Calculated properties

crystal, symmetry, case, theory, remark, result, experimental value
AsSbSe₂Te, -, 2D sheet, MACE-MPA-0+D3(BJ) (machine-learned potential), -, mean in-plane Young's modulus of the sheet 37.80 N/m, -
GaB₃N₃As, Cm, -, PBE+D3(BJ), -, mean distance from the As site to its 3 nearest neighbours 1.907 Å, -
PbSiAs2, R3m, -, LDA, -, formation energy 0.12 eV/atom, -
antiperovskite GaMn₃C, -, spins alternating (111) planes, r2SCAN, -, density of states within about 0.4 eV of the Fermi level 0.759 states/eV per atom; largest spin moment on one atom 2.423 μB, "GaMn3C (cubic perovskite type, Pm-3m): ordered moment 1.8 μB (for Mn, 4.2 K, antiferromagnetic state, neutron diffraction)"
FePtNi6, P4/mmm, +3% uniaxial strain along [110], r2SCAN, -, net magnetic moment 1.00 μB/atom, -
GeSe (germanium(II) selenide), -, "2D sheet, +1.5% biaxial strain in its plane", PBEsol, -, "energy relative to the unstrained cell 3.337 meV/atom; mean in-plane stress, positive in tension 0.980 N/m", -
rock-salt yttrium monoarsenide, -, -, PBEsol, -, density of states within about 0.2 eV of the Fermi level 0.114 states/eV per atom, -
MoW₂Si₆, C222, +1.5% biaxial strain in the (001) plane, HSEsol, -, calculated smallest direct gap 0.848 eV, -
CuAu-ordered Ga₂AsP, P4̄m2, "-4.5% biaxial strain in the (001) plane, other dimensions held", r2SCAN+D3(BJ), -, calculated smallest direct gap 1.766 eV, "GaP0.5As0.5 (alloy, F-43m): smallest direct gap 2.04 eV (polycrystal, 1e+17 carriers per cm³, 300 K, electroreflectance)"
NbScCl₈, P2, -, HSE06, -, calculated smallest direct gap 2.637 eV, -
Au2InSn2Sb, P-4m2, -, PBE, doubtful, density of states within about 0.2 eV of the Fermi level 0.491 states/eV per atom, -
Li2TaSbO6, R-3, -, AM05, -, mean electron effective mass 0.64 m_e, -
simple cubic elemental selenium, -, -, LDA, -, bulk modulus 87 GPa, "Se (hexagonal, P3121): bulk modulus 9.27 GPa (piston displacement)"
Al₂AsSb, R3m, +3% uniaxial strain along [11-20], PBE, -, "energy relative to the unstrained cell 6.069 meV/atom; uniaxial stress, positive in tension 2.402 GPa", -
rutile nickelous fluoride, -, +0.8% biaxial strain in the (001) plane, MACE-MPA-0 (machine-learned potential), -, lowest optical phonon at the zone centre (negative if imaginary) 53.86 cm⁻¹, -
CdPbTe₂, I4/mcm, at 3 GPa, r2SCAN, -, lattice constant a 7.913 Å; lattice constant c 7.331 Å; density 8.318 g/cm³; mean distance to the nearest neighbour 2.988 Å; shortest distance from Pb to its first shell of neighbours 3.400 Å; longest distance from Pb to its first shell of neighbours 3.956 Å, -
K3SbS4, I-43m, -, LDA, -, mean electron effective mass 0.45 m_e, -
rh-diindium trioxide, -, -1% biaxial strain in the (0001) plane, PBE, -, volume 13.1 Å³/atom, unstrained In2O3 (R-3c): volume 12.61 Å³/atom (diffraction)
VDyB₄, Pbam, -, PBE, -, lattice constant a 6.004 Å; lattice constant b 11.63 Å; lattice constant c 3.445 Å, -
Sc3Al2N5, Immm, -, HSE06, -, calculated band gap 1.65 eV, -
WTa₆Si₇, C2/m, -, LDA, -, density of states within about 0.4 eV of the Fermi level 0.369 states/eV per atom, -
Hf₂CaSrO₆, P4/mmm, at 3 GPa, GW (G0W0@PBE), -, calculated smallest direct gap 5.532 eV, -
ZrAl₂MgO₆, R32, at 6 GPa, PET-OMat-S (machine-learned potential), -, volume 9.4 Å³/atom, -
B20 cobalt monosilicide, P2₁3, -3% biaxial strain in the (001) plane, PET-OMat-S+D3(BJ) (machine-learned potential), -, "energy relative to the unstrained cell 28.23 meV/atom; mean in-plane stress, positive in tension -14.97 GPa", -